When TaMoV₂GeSi [#6] is calculated with r2SCAN meta-GGA, the enthalpy of formation is -0.42 eV/atom.
We ran DFT (PBEsol) on AlWTiHf₂N₅ [#44] (uniaxial strain ε = -2% along [010]) and found that its density of states within about 0.2 eV of the Fermi energy is 0.387 states/eV per atom, its energy relative to the unstrained structure is 7.891 meV per atom and its uniaxial tensile stress (negative in compression) is -12.60 GPa.
We ran DFT-LDA on chlorotrifluorosilane [#36] (pressurized to 3 GPa) and found that its atomic volume is 13.7 Å3/atom.
We ran PET-OMat-S (machine-learned potential) on Co3Pt5 [P4/mmm] and found that its lowest zone-center optical phonon frequency (negative if imaginary) is 48.77 cm^-1.
When TiCo4Al3 [I4/mmm] is calculated with PET-OMat-S (machine-learned potential), the enthalpy of formation is -0.61 eV/atom.
When Na₂TlNbO₄ [#121] is calculated with SCAN, the atomic volume is 16.4 Å3/atom.
When Rb2MgMnF6 [Fm-3m] (spins alternating (001) planes) is calculated with r²SCAN-L, the theoretical band-gap energy is 3.39 eV.
We ran HSE06 hybrid DFT on MnPdSb₄ [#10] (up-up-down-down spin configuration) (remark: doubtful: it includes the strain energy of another functional's geometry) and found that its E − E(FM start) is -7.344 meV per Mn atom.
When W₃VS₆Se₂ [#156] is calculated with DFT-LDA (remark: doubtful: it includes the strain energy of another functional's geometry), the enthalpy of formation is -0.89 eV/atom.
We ran SG4 on Be₃Hg₅S₇Se [#156] and found that its enthalpy of formation is -0.31 eV/atom.
We ran rVV10 on CBr₃F₃Ge [#12] (pressurized to 2 GPa) and found that its theoretical band-gap energy is 2.71 eV.
When CsHgN₃O₆ [#146] is calculated with HSE06 hybrid DFT, the atomic volume is 15.9 Å3/atom.
When CoRuP₂ [#11] (uniaxial strain ε = +1% along [010]) is calculated with PBEsol+DMFT, the long-time d-shell moment in the paramagnet (maximum over sites) is 0.074 μ_B, the largest instantaneous d-electron local moment is 1.425 μ_B and the quasi-particle mass in units of the bare band mass is 1.177.
When unstrained NbCo2Al (Fm-3m) is measured, the ordered moment is 0.67 μB (for Co). When Heusler NbCo2Al [Fm-3m] (-0.5% uniaxial strain along [001]) is calculated with LDA+SOC, the density of states within about 0.2 eV of the Fermi energy is 0.759 states/eV per atom, the maximum local spin moment is 0.824 μ_B and the maximum magnitude of the site-projected orbital moment is 0.031 μ_B.
We ran rev-vdW-DF2 on Ag₂SnCl₆ [#148] and found that its theoretical lowest direct bandgap is 1.626 eV.
When ZrMnSb [#129] is calculated with WC, the density of states within about 0.2 eV of the Fermi energy is 0.637 states/eV per atom.